DFT results

Crystal	Space group	System	Method	Remark	Volume [Å³/atom]	measured
orthorhombic ReMo3S6Te2	#44	ε_biax = -0.75% in the (010) plane	rev-vdW-DF2	-	19	-
rhombohedral Al5Ga3P7As	#160	ε_biax = +1.5% in the (0001) plane	DFT (PBEsol)	-	21	-
trigonal ordered WSe1.25Te0.75	#156	-	r2SCAN+D3(BJ)	-	22	-
monoclinic FeNbTi3	#12	at 2 GPa	r2SCAN meta-GGA	-	15	-
rhombohedral MgCN2	#166	-3% axial strain in the [0001] direction	HSE06 hybrid DFT	-	11	-
Ba2In2O5	Ima2	-1% uniaxial strain along [010]	r2SCAN meta-GGA	-	17	unstrained Ba2In2O5 (Ima2): volume 16.97 Å³/atom (diffraction)
cubic AgSc5S8	#216	ε_biax = -0.5% in the (111) plane	DFT (PBEsol)	-	21	-
trigonal Ga5InP2As4	#156	-	r2SCAN meta-GGA	-	23	-
hexagonal LiO	#194	initialized in the wurtzite phase	MACE-MPA-0 (machine-learned potential)	-	10	-
CClF3	Cmc21	at 3 GPa	MACE-MPA-0+D3(BJ) (machine-learned potential)	-	14	-
rhombohedral Zn2Cd5S6Se	#160	-	DFT (PBEsol)	-	24	-
tetragonal Al2Mg6Sr	#123	ε_biax = +0.75% in the (001) plane	vdW-DF-cx	-	25	-
monoclinic Te2SeSO8	#8	-2.4% axial strain in the [100] direction	DFT (PBEsol)	-	15	-
tetragonal Sn2Pd9Hf	#123	-	HSE06 hybrid DFT	-	16	-
monoclinic Al4InBP6	#8	-	DFT (PBEsol)	-	20	-
phenanthrene (C14H10)	-	at 2 GPa	rVV10	doubtful: the cell isn't fully relaxed	8	C14H10 (P21) at ambient pressure: volume 10.09 Å³/atom (diffraction)
Ru2CoAl2	I4/mmm	-	HSE06 hybrid DFT	-	13	-
tetragonal RhRuTi4	#123	-	OFR2	-	15	-
rhombohedral Ca4As2HBr	#166	-	DFT (PBEsol)	-	25	-
monoclinic Ga10Cu3FeBa2	#8	at 10 GPa	HSE06 hybrid DFT	-	17	-
trigonal Sn2Au2YCa	#164	-	DFT (PBEsol)	-	23	-
trigonal ordered CdS0.5Se0.5	#156	-	SevenNet-l3i5 (machine-learned potential)	-	28	-
tetragonal In5Cu	#123	ε_biax = -1.5% in the (100) plane	DFT-LDA	-	22	-
In4Bi	P-3m1	-	PET-MAD-S 1.6 (machine-learned potential)	-	28	-
orthorhombic AlCuNi	#74	at 6 GPa	MACE-MPA-0 (machine-learned potential)	-	12	-
monoclinic C6H2F4O2	#14	at 2 GPa	rVV10	-	9	-
tetragonal Au2Sc3Mg	#123	-	DFT (PBEsol)	-	20	-
triclinic C4H8N2O2Se	#2	+1.5% axial strain in the [010] direction	HSE06+D3	-	10	-
hexagonal Pt3Ge	#194	-	PET-OMat-S (machine-learned potential)	-	16	-
Sn5Se6	C2/m	-	DFT (PBEsol)	-	27	-
tetragonal Cr8Ta	#139	-	PET-OMat-S (machine-learned potential)	-	12	-
tetragonal SnHgCuAgTe4	#82	-	DFT (PBEsol)	-	31	-